DFT results

Li$_{4}$Ni$_{3}$O$_{8}$W (space group #166) was studied in PBE+U, where its volume equals 9 Å³ per atom.
rock-salt CaO (space group Fm-3m) was studied in PBE, where its volume equals 14 Å³ per atom. In the lab, it shows a volume of 13.95 Å³/atom (298 K, diffraction).
Within rigid-ion Morse (force field), O$_{4}$SnTi (space group #51) is found to have a volume of 26 Å³ per atom.
As$_{3}$In$_{5}$N$_{2}$ (space group #160) (-0.8% uniaxial strain along [0001]) was studied in PET-OMAD-S (machine-learned potential), where its volume equals 23 Å³ per atom.